HSE predicts that Zn2P2S6 (C2/m) has a theoretical bandgap of 3.19 eV. Experimentally, Zn2P2S6 (C2/m) has a band gap of 3.5 eV.

r2SCAN+rVV10, averaged at 300 K gives HgTiO3 (R-3c) an avg. m_h* of 2.74 m0.

r2SCAN+rVV10 predicts that RbSbS2 (C2/c) has an ε_s of 13.9.

an independent-particle absorption spectrum (r2SCAN+rVV10, shifted to HSE06's gap) predicts that GaSn2Br5 (P21/c) has a Δn at 589 nm of 0.094, a real part of the complex refractive index at 589 nm of 2.48 and a theoretical absorption onset offset E_onset − E_g of 0.45 eV.

a calculation of effective masses (r2SCAN on HSE06's structure, without spin-orbit coupling) gives pyrite-type CdS2 (Pa-3) a ⟨m_h*⟩ (r²SCAN) of 0.58 m0, an electron density-of-states effective mass of 2.36 m0, a m*_e along the lightest axis of 0.64 m0, an effective electron mass m_n* in the direction of largest mass of 0.64 m0, a CB to CB+1 separation ΔE at the CBM k-point of 0.87 eV and a hole DOS mass of 1.50 m0.

r2SCAN+rVV10 gives CaMgSi (Pnma) a net spin moment of 0.00 μ_B/atom.

HSE predicts that CsRb2Au3As2 (R-3m) has a theoretical bandgap of 1.68 eV.

HSE gives kesterite Na2ZnSnS4 a theoretical bandgap of 3.10 eV. Experimentally, it has a band gap of 3.1 eV (tetragonal).

HSE gives Li3SiB3O8 (P2) a theoretical E_g (direct) of 8.48 eV.

r2SCAN+rVV10 predicts that Cu2AgAu7AlO2 (R3m) has a mean atomic volume of 14.6 Å3/atom.

r²SCAN gives RaIr2Si2 (I4/mmm) a room-temperature resistivity of 21.8 μΩ·cm.

r²SCAN gives LiBaP (P63/mmc) a mean atomic volume of 25.7 Å3/atom.

r2SCAN+rVV10 predicts that KTlTe3 (Cc) has a crystal density of 6.07 g cm⁻³, an energy relative to competing phases of 12 meV/atom and an energy of cohesion of 2.69 eV/atom.

r2SCAN+D4 predicts that LuCuSe2 (Pnma) has a minimum splitting between the top two valence bands near the VBM of 0.00 eV, a smallest principal effective mass of holes of 0.50 m0, a largest principal effective mass of holes of 0.99 m0, a VB1–VB2 splitting at the VBM of 0.08 eV and a limited electron density-of-states effective mass of 1.33 m0.

GGA-PBEsol gives CaYTl2 (Fm-3m) an Allen–Dynes logarithmic average frequency of 8.0 meV, a λ_L (clean limit) of 45 nm, a coherence length ξ of the defect-free superconductor of 1301 nm and an electron–phonon coupling constant times mean square phonon energy of 53 meV².

r²SCAN predicts that CsGeAs3O6 (R3) has a net spin moment of 0.00 μ_B/atom.

r²SCAN predicts that Rh2SbTe2 (P63/mmc) has a crystal density of 8.57 g cm⁻³, an energy relative to competing phases of 40 meV/atom, an energy of cohesion of 4.05 eV/atom and a density of states at the Fermi level of 0.40 per eV per atom.

r2SCAN+rVV10 predicts that K3AuS2 (R-3c) has a crystal density of 3.40 g cm⁻³ and an energy of cohesion of 3.23 eV/atom.

an independent-particle absorption spectrum (r2SCAN, shifted to HSE06's gap) gives MgBeSi2C3 (P63/mmc) (gap: HSE06, wavelength: 589, thickness: 500) a theoretical absorption onset offset E_onset − E_g of 1.40 eV, a real part of the complex refractive index at 589 nm of 2.73 and a Δn at 589 nm of 0.416.

HSE gives Cs2PaF7 (C2/c) a theoretical E_g (direct) of 6.28 eV.

r²SCAN gives VReO6 (P1) an electronic contribution to the dielectric constant of 5.79, a lowest optical phonon frequency of 165 cm^-1, a frequency of the highest optical mode at the Γ point (LO–TO splitting included) of 1040 cm^-1, a largest principal refractive index of 2.68 and a largest principal value of Z*(V) of 8.78 e.

Boltzmann equation in PET-MAD, on a structure that the potential relaxed and DFT didn't predicts that RbP2N3F2 (Fdd2) (temperature: 300) has a MLIP-BTE fraction of phonon thermal conductivity arising from intermode tunneling at room temperature of 15 %, a Γ_4ph/Γ_total of heat-carrying modes (300 K, BTE, ML potential) of 15 % and a cutoff MFP giving half of the total lattice thermal conductivity at room temperature by the BTE with a machine-learned force field of 4.5 nm.

r2SCAN+rVV10 predicts that beta-GaS (P63/mmc) has a theoretical Kane energy at the minimum direct band gap of 2.72 eV.

GGA-PBEsol predicts that Li2As (Fm-3m) has a net spin moment of 0.00 μ_B/atom.